BiO2 in P6_3/mmc was studied in r²SCAN, where its volume equals 36.1 Å³/atom. In experiments on BiO2 (P21/m), the volume is 23.80 Å³/atom (298 K, diffraction).